First-principles data

Compound  Space group  System  Method  Remark  Result  experimental value
SSe3Sn5Te  R3m  -  SevenNet-l3i5 (machine-learned potential)  -  frequency of the lowest Γ-point optical mode (negative values denote imaginary frequencies) 31.18 cm⁻¹  -
AgCa8Cu3  P422  -  PET-MAD-S 1.6 (machine-learned potential)  -  elastic constant C44 10.68 GPa; Poisson's ratio from the Hill-averaged bulk and shear moduli 0.307; isotropic aggregate V_P 4.051 km s⁻¹; isotropic aggregate V_S 2.136 km s⁻¹; Debye temperature from elastic constants 230.6 K  -
Al2GaNP2  P3m1  +1% biaxial strain in the (0001) plane, other dimensions held  TASK  -  calculated direct band gap 1.463 eV  -
Cs2AuI  R-3m  -  r2SCAN  -  cell volume per atom 53.6 Å³/atom  -
Ba2I6RbTl  R3  -  LDA  doubtful: it includes the strain energy of another functional's geometry  formation enthalpy -1.72 eV/atom  -
Ni3Sn  P6_3/mmc  +1.6% biaxial strain in the (0001) plane  HSE06  -  cell volume per atom 12.7 Å³/atom  unstrained Ni3Sn (P63/mmc): volume = 12.89 Å³/atom (diffraction)
Mg2BrI3  Pm  +3% uniaxial strain along [010], other dimensions held  LDA  -  strain energy per atom 4.329 meV atom⁻¹; uniaxial tensile stress (negative in compression) 1.440 GPa  -
CdPb3S6Sn2  Pm  at 3 GPa  PET-OMat-S (machine-learned potential)  without LO-TO splitting  highest optical phonon frequency at Γ 247 cm⁻¹  -
AuCu2La3Mg3Zn3  Imm2  -  r²SCAN+SOC  -  D(E) averaged from about 0.4 eV below to about 0.4 eV above E_F 0.521 states/eV per atom  -
SiBr2Cl  C2/m  at 0.5 GPa  evGW@r²SCAN  -  calculated direct band gap 7.607 eV  -
Ag2Al  C2/m  -  HSE06  -  cell volume per atom 16.9 Å³/atom  -
C3In2N6  C2/m  +1.5% uniaxial strain along [100]  r2SCAN  without LO-TO splitting  highest optical phonon frequency at Γ 2119 cm⁻¹  -
BaPdIn2  Cmcm  -  r2SCAN  -  cell volume per atom 28.3 Å³/atom  -
RuSiTi  Pnma  -  LDA  -  cell volume per atom 13.9 Å³/atom  RuSiTi (Ima2): volume = 14.16 Å³/atom (diffraction)
Bi2InOSc  P4/mmm  -  HSE06  -  frequency of the lowest Γ-point optical mode (negative values denote imaginary frequencies) -29.67 cm⁻¹  -
AsBi3Ga3In  Amm2  +0.5% biaxial strain in the (001) plane  LDA  -  strain energy per atom 0.266 meV atom⁻¹; mean in-plane stress (negative in compression) 0.333 GPa  -